Calculated properties

We ran PBEsol on the point defect Ga<sub>Si</sub> (site 2 of 2) in orthorhombic ordered Ge<sub>0.25</sub>Si<sub>0.75</sub>O<sub>2</sub> [Cmmm] (1 in 6) and found that its theoretical width of the largest electronic gap close to E<sub>F</sub> is 3.591 eV and its theoretical HOMO-LUMO gap is 0.000 eV.
We ran PET-OMat-S (machine-learned potential) on the point defect Zn<sub>Si</sub><sup>0</sup> in orthorhombic zinc silicon arsenide (ZnSiAs<sub>2</sub>) [I2<sub>1</sub>2<sub>1</sub>2<sub>1</sub>] (under -1% of biaxial strain in the (100) plane (on the ordered crystal's own axes), 32-atom cell, from the pure elements) and found that its defect formation enthalpy ΔH<sub>f</sub> is 0.76 eV.
When a 2D sheet of monoclinic PbSnI<sub>4</sub> [P2/m] (1 layer) is calculated with HSE06@PBE, the theoretical band-gap energy is 2.82 eV.
We ran r2SCAN on the point defect H<sub>i</sub><sup>0</sup> in rhombohedral GaAlO<sub>3</sub> [R32] (40-atom cell, from the pure elements) and found that its defect formation enthalpy ΔH<sub>f</sub> is 4.04 eV.
When orthorhombic YTlGe(010) [Cmcm] (10.3 Å film) is calculated with PBE, the theoretical band-gap energy is 0.00 eV.
We ran PBE0@PBE on a 2D sheet of beta-gallium selenide [P6<sub>3</sub>/mmc] (4 layers) and found that its theoretical E<sub>g</sub> (direct) is 2.539 eV. In the lab, bulk GaSe (P63/mmc) shows a smallest direct gap of 1.97 eV (powder, diffuse reflectance).
We ran rev-vdW-DF2 on a sheet of W2S3Se [P2/m] (1 layer) and found that its theoretical E<sub>g</sub> (direct) is 1.794 eV.
We ran PBE on trigonal SnGe<sub>5</sub>(11-20) [P3m1] (8.4 Å film, hydrogen-capped) and found that its electron affinity χ is 3.81 eV.
We ran r2SCAN+rVV10 on the point defect V<sub>S</sub><sup>0</sup> in tetragonal tetrapalladium sulfide (Pd<sub>4</sub>S) [P-42<sub>1</sub>c] (40-atom cell, Pd-rich) (remark: doubtful: it includes the strain energy of another functional's geometry) and found that its defect formation enthalpy ΔH<sub>f</sub> is 1.32 eV.
When the point defect V<sub>C</sub><sup>0</sup> (site 4 of 5) in 15R-silicon carbide (40-atom cell) is calculated with HSE06@PBE, the theoretical width of the largest electronic gap close to E<sub>F</sub> is 1.097 eV and the theoretical HOMO-LUMO gap is 0.215 eV. Experimentally, undoped SiC (15R, R3m) has a band gap of 3.0 eV (indirect).
We ran PET-MAD-S 1.6 (machine-learned potential) on the point defect V<sub>Ta</sub><sup>0</sup> in trigonal WTaS<sub>4</sub> [P-3m1] (48-atom cell, from the pure elements) (remark: doubtful: it includes the strain energy of another functional's geometry) and found that its defect formation enthalpy ΔH<sub>f</sub> is 5.55 eV.
When the (100) surface of Al3P2As [I-4m2] (9.9 Å film) is calculated with PBE, the electron affinity χ is 4.62 eV.
When SrCu5 [P6/mmm] (under +3% of biaxial strain in the (0001) plane) is calculated with PBE, the density of states within about 0.4 eV of the Fermi energy is 0.406 states/eV per atom.
We ran r2SCAN on a neutral Mg vacancy in rock-salt MgS [Fm-3m] (32-atom cell) and found that its mean radial shift ⟨Δr⟩ of the defect's first neighbours (negative if inward) is 0.069 Å and its maximum host-atom displacement is 0.069 Å.
When the point defect Al<sub>Zn</sub> (site 5 of 5) in monoclinic ordered Mg<sub>0.375</sub>Zn<sub>0.625</sub>S [Pm] (1 in 10) is calculated with r2SCAN, the unit-cell edge length a is 6.773 Å, the b-axis lattice constant is 3.895 Å, the length of lattice vector c is 12.64 Å, the ⟨d⟩ from the doped site to its 4 NNs is 2.302 Å and the relative change in volume per atom is 0.852 %.
We ran PW91 on hexagonal silver aluminate (AgAlO<sub>2</sub>) [P6<sub>3</sub>/mmc] (remark: doubtful: it includes the strain energy of another functional's geometry) and found that its formation energy from the elements is -2.06 eV per atom.